Task: estimate the SCAN result for YNbO4 in #115.
Answer: computed band gap 2.17 eV
As measured, YNbO4 (monoclinic fergusonite, C2/c) has a band gap of 4.55 eV (powder, UV-vis diffuse reflectance).

Q: What does HSEsol give for Pb5S2Te3 in #139?
A: The computed band gap is 0.57 eV.

Task: estimate the PBEsol result for CuPt-ordered InGaAs2 in #160 (biaxial ε∥ = -0.5%, (0001) plane).
Answer: computed band gap 0.00 eV
In the lab, Ga0.5In0.5As (alloy) shows a band gap of 0.8 eV (polycrystal, 100 K, direct, n = 5e16 to 2.5e18 cm-3, photoconductivity).

Task: estimate the vdW-DF-C09 result for AlB3N4 in #44.
Answer: computed band gap 2.38 eV

Task: estimate the r²SCAN result for InBNSb in #156 (biaxial ε∥ = +1.5%, (11-20) plane).
Answer: computed band gap 0.00 eV

Task: estimate the PBEsol result for Pt5NiGe3Si in #38 (uniaxial strain ∥ [100]: -2%).
Answer: computed band gap 0.00 eV

Q: What does r²SCAN give for antifluorite Rb2S in Fm-3m (-3% biaxial strain in the (001) plane, other dimensions held)?
A: The computed band gap is 2.48 eV.

Task: estimate the HSE06 result for ScGaAl2N4 in #6 (biaxial ε∥ = +3%, (010) plane).
Answer: computed band gap 4.06 eV

Q: What does B3LYP give for HfSSe in #10 (biaxial ε∥ = +3%, (100) plane)?
A: The computed band gap is 1.81 eV.

Q: What does PBEsol give for an ultrathin sheet of TaReS4?
A: The computed band gap is 1.18 eV.

Task: estimate the HSE03 result for CuAlI3Br in #8 (under 1.5 GPa pressure).
Answer: computed band gap 1.27 eV

Q: What does HSEsol give for fluorite TiO2 in Fm-3m?
A: The computed band gap is 2.48 eV.
In the lab, TiO2 (anatase, I41/amd) shows a band gap of 3.2 eV.